Within PBE+U, CdAg2Eu2 (P4/mbm) is found to have an a of 8.144 Å and a cell length c of 4.353 Å. Sn3ZrS8 (C2/m) was studied in MACE-MPA-0+D3(BJ) (machine-learned potential), where its B0 equals 46 GPa. Within PBE, TaNbRu6 (P4/mmm) is found to have an average DOS within approximately ±0.2 eV of the Fermi level of 1.100 states/eV per atom. Within MACE-MPA-0 (machine-learned potential), Ba2FeNbO6 (barium iron niobate) (P4/mmm) (remark: not the ground state) is found to have an isotropic shear modulus μ (Hill approximation) of 77.56 GPa, an E_VRH of 196.0 GPa, a C11 of 257.1 GPa, a C12 of 92.03 GPa, a C13 of 92.94 GPa and a C33 of 187.1 GPa. Hf5CN4 (R-3m) was studied in LDA, where its formation energy equals -2.00 eV/atom. quaternary Heusler CoFeRuSi was studied in r2SCAN, where its net magnetic moment μ equals 1.25 μB/atom. Measurements on CoFeRuSi (F-43m) find a saturation moment per atom of 1.2 μB (5 K, isothermal magnetisation). Within PET-OMAD-S (machine-learned potential), NiPtSi2 (Pmn2_1) is found to have a V/N of 13.4 A^3/atom. Within PBE+D3(BJ), NbSSe (P-3m1) is found to have a mass per unit volume of 5.669 g/cm³, a mean nearest-neighbor separation of 2.504 Å, an a of 3.366 Å, a cell length c of 12.18 Å and an average nearest-neighbor distance at the 6-coordinate Nb site of 2.529 Å. MoTi3CrN5 (I4mm) was studied in PBEsol (remark: not the ground state), where its V/N equals 9.3 A^3/atom. AlYGe (Cmcm) was studied in vdW-DF-cx, where its average DOS within approximately ±0.2 eV of the Fermi level equals 0.274 states/eV per atom. Within PBEsol, In2Ga5AlN8 (Cm) (+1.5% biaxial strain in the (100) plane) is found to have a me* of 0.13 m_e. AlCdZn (P4mm) (uniaxial [110] strain of -1%) was studied in PBE+D3(BJ), where its theoretical bandgap equals 0.00 eV. Within PBEsol, a two-dimensional structure of BiPS3 is found to have an electron affinity of 4.87 eV. RhTi2 (I4/mcm) (in the unit cell of Zr2Rh) was studied in r2SCAN, where its mean nearest-neighbor separation equals 2.766 Å and its average nearest-neighbor distance at the 15-coordinate Ti site equals 3.254 Å. Within PBE+D3, InGaS2 (P-6m2) is found to have a B0 of 35 GPa. Within PBEsol, a two-dimensional structure of SnCuO2 is found to have an a of 3.789 Å, a mean nearest-neighbor separation of 2.002 Å, a vertical distance between the top and bottom atoms of 1.525 Å, a shortest Cu nearest-neighbour distance of 1.926 Å and a maximum first-shell Cu–neighbour separation r_max of 1.926 Å.